* MoWSSe3 (space group P3m1, #156), uniaxially strained by +2% along [11-20]: B3LYP theoretical band gap 1.5 eV
* ordered Si1.5Ge0.5C (space group Imm2, #44), (001) in-plane biaxial strain of -4.5%: PBEsol lattice constant a 2.984 Å, lattice constant b 9.786 Å, lattice constant c 5.007 Å, density 4.109 g/cm³, mean distance to the nearest neighbour 1.942 Å, shortest distance from Ge to its first shell of neighbours 2.313 Å
* WMoS4, sheet, -0.5% biaxial strain in its plane: GLLB-SC mean electron effective mass 0.38 m_e
* Ta (tantalum) (space group Im-3m, #229): PBE volume 18 Å³/atom; vs measured: volume 18.01 Å³/atom (diffraction)
* low quartz (silica): WC volume 13 Å³/atom; vs measured: volume 12.56 Å³/atom (298 K, diffraction)
* B2 TiRu: PET-OMat-S (machine-learned potential) formation energy -0.7 eV/atom; vs measured: formation enthalpy -154 kJ/mol (by calorimetry)
* Ti3GeO8 (space group Cmmm), -2.4% biaxial strain in the (010) plane: rigid-ion Morse (force field) volume 10 Å³/atom
* ZnTiO3 (space group Imma): LDA volume 10 Å³/atom
* Ni4Pt3Ge3Si (space group P3m1, #156), (0001)-plane biaxial strain: +1.6%, cell clamped out of plane: r2SCAN density of states within about 0.4 eV of the Fermi level 0.431 states/eV per atom
* Ni5Co5ZrCa (space group Cmm2, #35): MACE-MPA-0 (machine-learned potential) formation energy -0.1 eV/atom
* Hf2PbSrO6 (space group P4/mmm, #123): SevenNet-0+D3(BJ) (machine-learned potential) (remark: without LO-TO splitting) highest zone-center phonon frequency 779 cm-1
* GaAgLa2Sb4 (space group P-4m2, #115): PET-OMAD-S (machine-learned potential) (remark: doubtful: it relaxed to a cell whose proportions differ from the given one's by over 8%; without LO-TO splitting) highest zone-center phonon frequency 148 cm-1
* Sn5CaBa4O15 (space group P4/mmm, #123): MACE-MPA-0 (machine-learned potential) formation energy -2.3 eV/atom
* ZrGeO4 (zirconium germanate) (space group Cmmm, #65), uniaxially strained by +3% along [100]: rigid-ion Morse (force field) volume 11 Å³/atom; vs measured: unstrained ZrGeO4 (I41/a): volume 10.41 Å³/atom (diffraction)
* Hf3CrC2N2 (space group P4mm), +0.5% biaxial strain in the (001) plane: PBE lattice constant a 3.234 Å, lattice constant c 8.959 Å, density 11.33 g/cm³, mean distance to the nearest neighbour 2.169 Å, shortest distance from C to its first shell of neighbours 2.093 Å, longest distance from C to its first shell of neighbours 2.400 Å
* RuCS (space group Pmn21, #31), (100) in-plane biaxial strain of -3.6%: PBEsol density of states within about 0.2 eV of the Fermi level 0.306 states/eV per atom
* body-centered cubic silver: PBE density 9.976 g/cm³, mean distance to the nearest neighbour 2.857 Å, lattice constant a 3.299 Å, mean distance from the Ag site to its 8 nearest neighbours 2.857 Å; vs measured: Ag (Fm-3m): density 10.5 g/cm³ (pure)
* AlCuNi (space group P3m1, #156): MACE-MPA-0 (machine-learned potential) shear modulus (Hill average) 48.40 GPa, Young's modulus (Hill average) 129.3 GPa, elastic constant C11 197.9 GPa, elastic constant C12 89.94 GPa, elastic constant C13 86.61 GPa, elastic constant C33 264.5 GPa
* HfSSe (space group P3m1), +3.6% shear strain between [11-20] and [1-100]: PET-OMat-S+D3(BJ) (machine-learned potential) energy relative to the unstrained cell 4.647 meV/atom, shear stress 1.815 GPa
* ScMg2PO2 (space group I4/mmm, #139): PBEsol volume 13 Å³/atom
* TaVO5 (space group Pm), at 6 GPa: PBEsol lattice constant a 3.710 Å, lattice constant b 3.565 Å, lattice constant c 6.123 Å, density 6.418 g/cm³, mean distance to the nearest neighbour 1.818 Å, shortest distance from O to its first shell of neighbours 1.678 Å
* ScAu2 (space group P6/mmm), at 3 GPa: MACE-MPA-0 (machine-learned potential) elastic constant C44 8.82 GPa, Poisson's ratio (Hill average) 0.446, longitudinal speed of sound in a polycrystal 3.070 km/s, transverse speed of sound in a polycrystal 0.956 km/s, elastic Debye temperature 121.3 K
* SnSrRb2Br6 (space group P21/c, #14): SevenNet-0 (machine-learned potential) formation energy -1.7 eV/atom
* TaVMoSi6 (space group P2), at 6 GPa: PBE longest distance from V to its first shell of neighbours 2.748 Å, change in volume -2.990 %